With LDA, we obtain for an atomically thin sheet of ordered WSe0.5Te1.5 (P2/m) (1 ML) (remark: doubtful: it includes the strain energy of another functional's geometry) an enthalpy of formation of -0.17 eV/atom. Calculations on Co4Ag4Cu3Ru (Cm) with PBEsol yield an enthalpy of formation of 0.35 eV/atom. Calculations on YbAl3 (Pm-3m) with r2SCAN (remark: doubtful) yield an enthalpy of formation of -0.39 eV/atom. Measurements on YbAl3 (Pm-3m) find a formation enthalpy of -130 kJ/mol, or -0.337 eV per atom (give or take 0.021, by direct calorimetry). Calculations on Au2Ag3Pd5Sn2 (Cm) with MS-PBEl (remark: doubtful: it includes the strain energy of another functional's geometry) yield an enthalpy of formation of -0.21 eV/atom. With PET-OMat-S (machine-learned potential), we obtain for Ca4Mg (I4/m) an enthalpy of formation of -0.01 eV/atom. With r2SCAN, we obtain for PdZn5 (Cmmm) an enthalpy of formation of -0.24 eV/atom. With r2SCAN+D3(BJ), we obtain for Hf2ZrTiS8 (Pm) an enthalpy of formation of -1.80 eV/atom. Calculations on an atomically thin sheet of CaTlSCl (R3m) (1 ML) with optB88-vdW yield an enthalpy of formation of -1.79 eV/atom. With r2SCAN, we obtain for Ti5N (C2/c) an enthalpy of formation of -0.72 eV/atom. Calculations on Sn3O4 (P2_1/c) with r2SCAN+rVV10 yield an enthalpy of formation of -1.68 eV/atom. With r2SCAN, we obtain for LiAgGa2S4 (I-4) an enthalpy of formation of -0.94 eV/atom. With PBEsol, we obtain for Rb3K5Pd4S4Se4 (P1) an enthalpy of formation of -0.91 eV/atom. Calculations on Ca2MgSbBi (Cmc2_1) with PET-OMat-S+D3(BJ) (machine-learned potential) yield an enthalpy of formation of -0.82 eV/atom. Calculations on Li2MgZrSe3S (Pm) with HSE06 (remark: doubtful: it includes the strain energy of another functional's geometry) yield an enthalpy of formation of -1.50 eV/atom. With PBEsol, we obtain for Mg3WO6 (P2_1/c) an enthalpy of formation of -2.55 eV/atom. Calculations on SrAu6Si (R-3m) with vdW-DF2 (remark: doubtful: it includes the strain energy of another functional's geometry) yield an enthalpy of formation of -0.18 eV/atom. With HSE06, we obtain for IrNiO4 (I41md) (remark: doubtful: it includes the strain energy of another functional's geometry) an enthalpy of formation of -0.77 eV/atom. Calculations on IrPt3Ni3 (R-3) with r2SCAN yield an enthalpy of formation of -0.02 eV/atom. With r2SCAN, we obtain for MgLaPtIn3 (Pmma) (remark: doubtful: it includes the strain energy of another functional's geometry) an enthalpy of formation of -0.72 eV/atom. Calculations on Sc2SSe2 (Immm) with TM (remark: doubtful: it includes the strain energy of another functional's geometry) yield an enthalpy of formation of -1.83 eV/atom. Calculations on Mg3ZnCd2Se3Te3 (Cm) with HSE06 yield an enthalpy of formation of -0.96 eV/atom. With PET-MAD-S 1.6 (machine-learned potential), we obtain for SnPtGe (F-43m) an enthalpy of formation of -0.35 eV/atom. With PBEsol, we obtain for Sr3Ga4 (Immm) an enthalpy of formation of -0.46 eV/atom. Calculations on BeCd4SSe4 (R3m) with PET-OMAD-S+D3(BJ) (machine-learned potential) yield an enthalpy of formation of -0.51 eV/atom.